First-principles data

DFT-r2SCAN gives Ge-site Sb (site 9 of 11) in SnGe11 [P1] (1 in 33) a lattice constant a of 4.096 Å, a b lattice parameter of 8.199 Å, a c of 9.161 Å, an average distance from the dopant site to its 4 nearest neighbors of 2.676 Å and an atomic volume change ΔΩ/Ω0 of 2.115 %.

DFT (LDA) gives a neutral Ca vacancy in CaH2O2 [P-3m1] (45-atom cell, from the pure elements) (remark: doubtful: it includes the strain energy of another functional's geometry) an E_f of 10.73 eV.

DFT-PBEsol gives Te-site Cl (next to 5 Ba and 1 Ca) in Ba3CaTe4 [Cmmm] (1 in 16) an energy of substitution of -0.67 eV.

DFT-r2SCAN gives a neutral Ti vacancy in Hf2Ti2C3N [R-3m] (32-atom cell, from the pure elements) an E_f of 7.00 eV.

DFT-r2SCAN predicts that the (110) surface of MnAuAg [I4mm] (9.4 Å film) has a near-Fermi-level density of states (DOS, window half-width ≈ 0.2 eV) of 0.485 states/eV per atom, a spin polarisation near the Fermi level of -28.77 % and a largest on-site spin moment of 4.443 μB.

r2SCAN+SOC predicts that the (100) face of LaAgCu [C2/m] (8.1 Å film) has a near-Fermi-level density of states (DOS, window half-width ≈ 0.2 eV) of 0.814 states/eV per atom.

DFT (LDA) predicts that Ta4WMo [P4/mmm] (remark: doubtful: it includes the strain energy of another functional's geometry) has a ΔHf of -0.09 eV/atom.

SevenNet-0 (machine-learned potential) predicts that the (100) face of BaSF [C2/m] (5.9 Å film) has a surface energy per unit area of 0.44 J/m^2.

DFT (LDA) predicts that a neutral As vacancy (5-fold site) in neptunium diarsenide (NpAs2) [P4/nmm] (24-atom cell) has a near-Fermi-level density of states (DOS, window half-width ≈ 0.4 eV) of 2.154 states/eV per atom, a spin polarisation near the Fermi level of 81.55 %, a total magnetization of the cell of 24.57 μB and a largest on-site spin moment of 3.187 μB.

DFT-PBEsol predicts that the (11-20) surface of MgPbSe2 [R3m] (10.0 Å film) has an E_vac − E_VBM of 4.87 eV.

r2SCAN+SOC predicts that BaCuBi [P-6m2] has a V/N of 30.9 Å3/atom. Measurements on BaCuBi (P63/mmc) find a volume of 30.43 Å³/atom (diffraction).

WC gives KNa2Ga3Te6 [C2/m] a near-Fermi-level density of states (DOS, window half-width ≈ 0.4 eV) of 0.355 states/eV per atom.

DFT-PBEsol gives Zn-site Hg (site 2 of 3) in Sr2Zn4In3Ge [C222] (1 in 12) an energy of substitution of -0.17 eV.

DFT-HSE06 gives Ru-site Fe (site 2 of 2) in Ru2Si [Pnma] (1 in 16) a near-Fermi-level density of states (DOS, window half-width ≈ 0.4 eV) of 0.461 states/eV per atom, a spin polarisation near the Fermi level of 0.44 %, a total magnetization of the cell of 2.47 μB and a largest on-site spin moment of 3.058 μB.

PET-MAD-S 1.6 (machine-learned potential) gives a neutral Ca vacancy (site 1 of 3) in SrCa3Au4 [P4/mmm] (32-atom cell, from the pure elements) an E_f of 2.05 eV.

rVV10 predicts that a sheet of Zr2S3Se [Pmn21] (4 layers) has a cleavage energy Ecl of 0.37 J/m^2.

DFT-HSE06 predicts that a neutral Te vacancy (next to 3 Hf) in a sheet of Hf2NbTe6 (27-atom cell) has a work function φ of 4.82 eV.

DFT-HSE06 gives Ga-site Al (site 1 of 2) in monoclinic gallium sesquisulfide [Cc] (1 in 16) (remark: doubtful: it includes the strain energy of another functional's geometry) an energy of substitution of -1.01 eV.

DFT-HSE06 predicts that Co2Al3 [R-3m] has a calculated Eg of 0.00 eV.

DFT-HSE06 gives Ga4AlSb5 [I-4m2] a calculated maximum gap around the Fermi energy of 0.957 eV and a calculated HOMO-LUMO energy gap ΔEHL of 0.957 eV. Experimentally, Al0.2Ga0.8Sb (alloy, F-43m) has a band gap of 0.94 eV (300 K, cast ingot, p-type 8.6e17 to 2.8e18 cm-3, optical).

r2SCAN+D3(BJ)-ATM predicts that the (100) face of V7Mo2 [C2/m] (17.9 Å film) has a work function φ of 3.79 eV.

DFT-r2SCAN predicts that a neutral Zn-on-Ti antisite (site 1 of 2) in Ti2Ir2Co2ZnAl [P-4m2] (32-atom cell) has a mean outward relaxation of the nearest neighbours around the defect of 0.001 Å and a maximum host-atom displacement Δr_max of 0.024 Å.

DFT-r2SCAN gives Ta2NbMo5 [I4/mmm] a lattice constant a of 4.524 Å and a c of 12.81 Å.

DFT-PBEsol gives a two-dimensional (2D) nanosheet of AuCoF6 (remark: doubtful) a calculated maximum gap around the Fermi energy of 0.715 eV.